Within GGA-PBEsol, the (110) surface of sodium hydrosulfide in P2₁/m (8.7 Å slab) is found to have a surface energy of 0.15 J/m^2.

Within optB88-vdW, the (010) surface of orthorhombic nickel germanide in Pnma (6.9 Å slab) (remark: doubtful: it includes the strain energy of another functional's geometry) is found to have a surface energy of 1.63 J/m^2.

A neutral H interstitial in TaMoSe2Te2 in P3m1 (24-atom cell, from the pure elements) was studied in r²SCAN+rVV10, where its formation energy E_f equals -0.90 eV.

magnesium metasilicate in R3c was studied in rigid-ion Morse (force field), where its volume equals 8.9 A^3/atom. In the lab, MgSiO3 (Pbca) shows a volume of 10.40 Å³/atom (diffraction).